{"formula": "Pd6Ga8Al", "sg": "R-3, No. 148", "xc": "MACE-MPA-0 (machine-learned potential)", "shear modulus (Hill average) [GPa]": 35.29, "Young's modulus (Hill average) [GPa]": 95.15, "elastic constant C11 [GPa]": 146.1, "elastic constant C12 [GPa]": 73.90, "elastic constant C13 [GPa]": 77.73, "elastic constant C33 [GPa]": 199.3}
{"formula": "SrAuZn3(100) slab", "sg": "I4mm, No. 107", "case": "8.5 Å film", "xc": "r2SCAN+SOC", "density of states within about 0.2 eV of the Fermi level [states/eV per atom]": 0.525}
{"formula": "SnTe", "sg": "Fmmm", "xc": "vdW-DF", "computed band gap [eV]": 0.25, "experiment": "SnTe (Fm-3m): band gap 0.2 eV"}
{"formula": "SrTl2O2", "sg": "R-3m, No. 166", "case": "2D sheet, 1 layer", "xc": "r2SCAN+D4", "computed band gap [eV]": 2.67}
{"formula": "LuWO4Cl", "sg": "P-1, No. 2", "case": "fluorine incorporated on the chlorine sublattice, 1 in 4", "xc": "DFT-PBEsol", "lattice constant a [Å]": 6.041, "lattice constant b [Å]": 6.706, "lattice constant c [Å]": 6.677, "mean distance from the doped site to its 2 nearest neighbours [Å]": 2.168, "change in volume per atom [%]": -0.627}
{"formula": "ordered In0.125Ga0.375Al0.5N", "sg": "P1, No. 1", "case": "neutral indium interstitial, 32-atom cell", "xc": "SCAN+rVV10", "net spin moment of the cell [μB]": 1, "largest spin moment on one atom [μB]": 0.112}
{"formula": "La6As2P3Se", "sg": "P-1", "case": "Sn substituting for As, 1 in 6", "xc": "DFT (LDA)", "remark": "doubtful: the average over energy may be far from the value at the Fermi level itself, and can even change the other way", "density of states within about 0.4 eV of the Fermi level [states/eV per atom]": 0.231}
{"formula": "Ta2BP", "sg": "P63/mmc", "xc": "DFT-r2SCAN", "density of states within about 0.4 eV of the Fermi level [states/eV per atom]": 0.209}
{"formula": "CdZn2S3", "sg": "Cm, No. 8", "case": "indium incorporated on the cadmium sublattice (site 2 of 2), 1 in 6", "xc": "TASK", "remark": "doubtful", "net spin moment of the cell [μB]": 1}
{"formula": "La2YCu3O6", "sg": "C2/m", "case": "(110) surface, 7.2 Å film", "xc": "DFT (LDA)", "ionization potential [eV]": 4.37}
{"formula": "SbNbO4", "sg": "C2/c, No. 15", "xc": "DFT-PBEsol", "volume [Å³/atom]": 12.7, "experiment": "SbNbO4 (Pna21): volume 13.47 Å³/atom (diffraction)"}
{"formula": "ordered Rb0.5K0.5N2(010) slab", "sg": "C2/m, No. 12", "case": "6.7 Å film", "xc": "DFT-r2SCAN", "work function [eV]": 1.19}
{"formula": "gallium orthoniobate", "sg": "I4_1md, No. 109", "xc": "DFT-r2SCAN", "computed smallest direct gap [eV]": 2.377}
{"formula": "ScTi3(001) slab", "sg": "Cmcm, No. 63", "case": "4.7 Å film", "xc": "DFT (LDA)", "computed band gap [eV]": 0.00}
{"formula": "La4PtSeS2", "sg": "P2/m", "case": "neutral S vacancy (site 1 of 2), 32-atom cell, from the pure elements", "xc": "DFT-PBEsol", "formation energy [eV]": 5.03}
{"formula": "CsK2CdF5", "sg": "Immm, No. 71", "xc": "HSEsol", "remark": "doubtful", "hole mass (harmonic mean over directions) [m_e]": 1.797}